Calculated properties

Within HSE06@PBE, ordered In₀.₅Ga₀.₅S in P6̄m2, no. 187 is found to have a theoretical largest eigenvalue gap in the neighborhood of the Fermi level of 1.818 eV and a theoretical highest occupied to lowest unoccupied eigenvalue gap of 1.818 eV.
P substituting for Si (site 1 of 5) in Ge3Si5 in Pm (1 in 20) was studied in PBEsol, where its theoretical largest eigenvalue gap in the neighborhood of the Fermi level equals 0.408 eV and its theoretical highest occupied to lowest unoccupied eigenvalue gap equals 0.000 eV.
Within LDA, AgAl in P-6m2 (under +0.8% of biaxial strain in the (0001) plane) (remark: doubtful) is found to have a density of electronic states g(E) within roughly 0.4 eV on either side of the Fermi level of 0.248 states/eV per atom.
Within PBE, the point defect Zr(Hf) in TiHfCN in R3m, no. 160 (site fraction 1/7) is found to have a unit-cell edge length a of 3.158 Å, a lattice constant c of 15.43 Å, an avg. dopant–NN distance (6 neighbors) of 2.281 Å and a ΔV_atom/V_atom of 0.241 %.
Within r2SCAN, the (111) surface of TiGa₃ in Pm3̄m, no. 221 (slab thickness = 9.1 Å) is found to have a surface formation energy of 0.49 J/m².
Within SevenNet-l3i5 (machine-learned potential), the (10-10) surface of cinnabar-type CdTe in P3221 (13.3 Å film) is found to have a surface formation energy of 0.28 J/m².
rhombohedral Sb in R3̄m, no. 166 was studied in rSCAN (remark: doubtful), where its density of electronic states g(E) within roughly 0.2 eV on either side of the Fermi level equals 0.069 states/eV per atom.
Heusler Ni₂ZnGe was studied in r2SCAN, where its unit-cell edge length a equals 5.736 Å.
Measurements on SrTe (Fm-3m) find a bulk modulus of 39.5 GPa (powder). rock-salt SrTe in Fm3̄m, no. 225 was studied in PBE, where its incompressibility equals 35 GPa.
Within HSE06, the (11-20) surface of Pb3SSeTe in P3m1 (4.4 Å film) is found to have a VBM depth below vacuum of 5.27 eV.
The (11-20) surface of YAgF4 in R-3m (7.9 Å film) was studied in LDA, where its VBM depth below vacuum equals 6.31 eV.
Zn substituting for Ga (site 3 of 3) in InGa3Al2Sb6 in P3m1 (1 in 9) was studied in PBEsol, where its unit-cell edge length a equals 4.375 Å, its lattice constant c equals 21.45 Å, its avg. dopant–NN distance (4 neighbors) equals 2.616 Å and its ΔV_atom/V_atom equals -0.796 %.
Within r2SCAN+rVV10, the (100) surface of GeSiN2O in P21 (14.4 Å film) is found to have an electron affinity χ of 3.52 eV.
The point defect V(Ge) (q = 0) (next to 4 Si) in ordered Sn₀.₂₅Si₁.₂₅Ge₀.₅C in P1, no. 1 (24 atoms per supercell) was studied in PBEsol, where its density of electronic states g(E) within roughly 0.4 eV on either side of the Fermi level equals 0.133 states/eV per atom.
ordered Bi₂Se₁.₅STe₀.₅ in Cm, no. 8 was studied in PBE+D3, where its theoretical bandgap energy equals 0.29 eV.
Within PBEsol, WTiC₂ in R3̄m, no. 166 is found to have a density of electronic states g(E) within roughly 0.2 eV on either side of the Fermi level of 0.319 states/eV per atom and a mean carrier speed at the Fermi energy of 5.865 10⁵ m/s.
In experiments on As2Se3 (phase not stated), the electron mass is 0.36 m_e. Within LDA, As2Se3 in C2/m is found to have an effective mass of electrons of 0.19 mₑ.
Within PBE+D3, γ-InSe in R3m is found to have a V/N of 30.2 A^3/atom.
The (112̄0) surface of CuInTe₂ in P3m1, no. 156 (slab thickness = 8.8 Å) was studied in PBE, where its surface formation energy equals 0.21 J/m².
The (001) surface of WGeSi in Cmcm (11.6 Å film) was studied in RPBE (remark: doubtful: it includes the strain energy of another functional's geometry), where its surface formation energy equals 1.74 J/m².
Within PBEsol, the point defect N(O) in α-quartz SiO₂ in P3₂21, no. 154 (site fraction 1/18) is found to have a unit-cell edge length a of 4.961 Å, a lattice constant c of 5.460 Å, an avg. dopant–NN distance (2 neighbors) of 1.707 Å and a ΔV_atom/V_atom of 0.678 %.
Within LAK, TiMoN2 in P-6m2 is found to have a density of electronic states g(E) within roughly 0.4 eV on either side of the Fermi level of 0.438 states/eV per atom.
Within PBEsol, the (100) surface of Co₂Sb in P4/nmm, no. 129 (slab thickness = 9.3 Å) is found to have a density of electronic states g(E) within roughly 0.2 eV on either side of the Fermi level of 1.326 states/eV per atom, a spin polarization near EF of -46.44 % and a maximum local spin moment of 1.533 μB.
The (001) surface of Mg3Zn2O5 in Immm (15.0 Å film) was studied in r2SCAN, where its electron affinity χ equals 2.59 eV.